DFT results

At the PBE+D3+SOC level, hexagonal Ag2O (#164) shows a density of states at the Fermi level of 0.678 states/eV per atom and a mean Fermi velocity of 3.660 10⁵ m/s.

When unstrained TlCu4Se3 (P4/mmm) is measured, a = 3.976 Å (300 K, powder X-ray diffraction). At the GGA-PBEsol level, TlCu4Se3 (#123) (-2% [001] uniaxial strain) shows a lattice constant a of 3.865 Å, a lattice constant c of 9.898 Å, a density of 7.811 g/cm³, a mean distance to the nearest neighbour of 2.534 Å, a shortest distance from Tl to its first shell of neighbours of 3.333 Å and a longest distance from Tl to its first shell of neighbours of 3.333 Å.

Experiment gives unstrained GaSb (zinc blende, F-43m) a highest zone-centre phonon of 225.6 cm⁻¹ (Raman scattering). At the MACE-MPA-0+D3(BJ) (machine-learned potential) level, zinc-blende GaSb (ε_biax = +2.4% in the (110) plane, all other strains zero) (remark: without LO-TO splitting) shows a highest zone-center phonon of 198 cm-1.

According to r²SCAN, ZrWC2 (P4/mmm) has a formation energy of -0.41 eV/atom.

According to Stillinger-Weber (force field), Zn2SeTe (#160) has a volume of 25.6 Å³/atom.

At the PET-OMAD-S (machine-learned potential) level, CdHg3STe3 (Pmm2) (remark: without LO-TO splitting) shows a highest zone-center phonon of 233 cm-1.

At the PBE+D3(BJ) level, NbWS4 (Cm) shows a lattice constant a of 11.92 Å, a lattice constant b of 3.231 Å, a lattice constant c of 5.611 Å, a density of 6.303 g/cm³, a mean distance to the nearest neighbour of 2.417 Å and a β of the conventional cell of 99.05 °.

At the LDA level, GaInBN3 (#156) shows a calculated band gap of 0.00 eV.

According to GGA-PBEsol, CsCl-type MgPd has a bulk modulus of 106 GPa.

At the GGA-PBE level, RuIrSi4 (#166) ((0001)-plane biaxial strain: +0.5%) shows a density of states within about 0.2 eV of the Fermi level of 0.543 states/eV per atom, an energy relative to the unstrained cell of 0.336 meV/atom and a mean in-plane stress, positive in tension of 0.572 GPa.

According to PW91, In4AlSb5 (#82) has a volume of 35.4 Å³/atom.

At the GGA-PBE level, AgInCuSn (#6) shows a volume of 21.0 Å³/atom.

According to PET-MAD-S 1.6 (machine-learned potential), Ag3Zn2 (#166) has an elastic constant C44 of 20.49 GPa, a Poisson's ratio (Hill average) of 0.370, a longitudinal speed of sound in a polycrystal of 3.589 km/s, a transverse speed of sound in a polycrystal of 1.628 km/s and an elastic Debye temperature of 215.8 K.

At the revPBE level, Ga2NP (#156) (ε_biax = +3% in the (0001) plane, all other strains zero) shows a calculated band gap of 0.00 eV.

At the GGA-PBEsol level, CsMgCl3 (#166) shows a hole mass (harmonic mean over directions) of 1.621 m_e.

At the PET-OMAD-S (machine-learned potential) level, In2B2N3Sb (#38) (remark: doubtful: it relaxed to a cell whose proportions differ from the given one's by over 8%; without LO-TO splitting) shows a highest zone-center phonon of 1738 cm-1.